1. L21 Rh2MnSn: r2SCAN, with independent particles thin-film extinction coefficient (k) at λ = 248 nm 2.30, real part of the film's complex refractive index at 248 nm 2.02
2. TiPt8 (I4/mmm), (301) slab: r2SCAN work function φ 5.41 eV
3. ZnSe (P6222): Boltzmann transport with scattering in proportion to the density of states (r2SCAN's bands fitted to HSE06's, with spin-orbit coupling) thermoelectric power for 10²¹ holes/cm³ at 600 K assuming a relaxation time inversely proportional to the density of states 23 uV/K
4. TaNi4Al3 (Im-3m): r2SCAN, quasi-harmonic to first order mean linear thermal expansion coefficient at 300 K from r2SCAN 11.78 ppm/K, average linear thermal expansion coefficient from 300 to 1000 K calculated with r2SCAN 12.6 ppm/K, r2SCAN-calculated mean Grüneisen constant at 300 K 2.15, (∂P/∂T)_V at 300 K (r2SCAN) 6.57 MPa/K
5. Co5Ru3 (Cmmm): r2SCAN heat of formation 0.21 eV/atom
6. Ag2HgSnTeS3 (Cm): r2SCAN+rVV10 rigidity modulus 13 GPa, tensile modulus 35 GPa
7. HgCd4S5 (I-4m2): r2SCAN rigidity modulus 17 GPa, tensile modulus 45 GPa
8. Ag2CdSiTeSe3 (Cm): HSE06 calculated bandgap 1.21 eV
9. NiTiTeO6 (P42nm), temperature: 300, mass of: Te, mass: 53.0: Boltzmann equation in r2SCAN+U, with Te's mass set to 53 mean phonon Γ/ω at 300 K (r2SCAN+U BTE, atomic mass of one species altered) 1.14 %, interband tunnelling share of the lattice thermal conductivity at 300 K (Boltzmann equation, r²SCAN+U, modified mass for one element) 2.63 %, four-phonon scattering fraction for heat-carrying phonons at 300 K (BTE, r2SCAN+U, one element's mass changed) 3.3 %, κ-weighted median phonon MFP at 300 K with mass substitution on one element (Boltzmann transport, r2SCAN with Hubbard U) 60.8 nm
10. Mg2Ge3O8 (C2/m): r2SCAN net magnetization 0.00 μB/atom
11. LiHf3N4 (I4/mmm): r2SCAN crystal density 11.17 g/cm^3, E_compound − E_competing phases 13 meV per atom, cohesive energy 6.79 eV/atom, total DOS at the Fermi energy 0.13 per eV per atom
12. delafossite CuFeO2 (R-3m): r2SCAN+U average volume per atom 11.5 A^3/atom [measured: volume = 11.41 Å³/atom (diffraction)]
13. BiAsTe3 (R3m): HSE06+D3 average volume per atom 29.0 A^3/atom
14. PbZrO4 (P2/c), temperature: 300: r2SCAN κ_ph ∥ c (300 K, BTE, r2SCAN) 10.15 W/(m K)
15. MgAl2SiN4 (Pmn21), temperature: 300: r2SCAN phonon thermal conductivity κ_ph in the direction where it is highest, from the Boltzmann equation with r2SCAN at 300 K 107.44 W/(m K), isotropic average of the lattice thermal conductivity tensor at 300 K without isotopic disorder (phonon Boltzmann equation, r2SCAN meta-GGA) 107.90 W/(m K), τ_4ph⁻¹/τ_tot⁻¹ for heat-carrying modes (r2SCAN-BTE, T = 300 K) 2.0 %, Λ at κ_cum/κ_L = 0.5 (r2SCAN phonon BTE, 300 K) 275.8 nm, BTE-calculated LTC along the a axis at 300 K using r2SCAN 103.40 W/(m K), lattice thermal conductivity along the b axis at 300 K (BTE, r2SCAN) 99.39 W/(m K)
16. ZrTi2N4 (Cmcm): HSE06 crystal density 5.63 g/cm^3, E_compound − E_competing phases 17 meV per atom